First-principles data

crystal & symmetry & functional & remark & result & experimental value \\
\hline
Cu2GeSe3 & Cc & PET-OMat-S (machine-learned potential) & - & E_form -0.24 eV atom⁻¹ & formation enthalpy = -173.9 kJ/mol, or -0.3004 eV/atom (powder, 298 K, EMF with a solid Cu+ electrolyte) \\
Hf2ZrTaW4Si4 & #38 & HSE & - & density of electronic states g(E) within roughly 0.4 eV on either side of the Fermi level 0.510 states/eV per atom & - \\
Cr4IrCoSi2 & #115 & GGA-PBEsol & doubtful & compression modulus 235 GPa & - \\
AgInSe2 & #166 & WC & - & density of electronic states g(E) within roughly 0.2 eV on either side of the Fermi level 0.321 states/eV per atom; mean Fermi velocity ⟨vF⟩ 4.077 10⁵ m/s & - \\